Simulation summary

Q: What does r²SCAN give for YRh2B2C [I4/mmm]?
A: The density is 7.42 g cm⁻³, the ΔE vs. competing phases is -4 meV per atom, the E_coh is 6.51 eV/atom and the electronic density of states at the Fermi level N(EF) is 0.33 per eV per atom.

Task: estimate the r²SCAN result for NaLiBeF4 [Pnma].
Answer: magnetic moment 0.00 μ_B/atom

Task: estimate the HSE result for chalcopyrite MgSiAs2.
Answer: calculated energy band gap 1.82 eV
In experiments on it, the band gap is 1.83 eV.

Q: What does r²SCAN give for Rh2Pd4H [P-3m1] (remark: the magnetic order is undecided)?
A: The largest local moment is 0.76 μ_B, the Js is 0.43 T, the magnitude of the spin polarisation P at the Fermi energy is 27 % and the energy of the lowest non-ferromagnetic order relative to the ferromagnetic state is 3.2 meV per magnetic atom.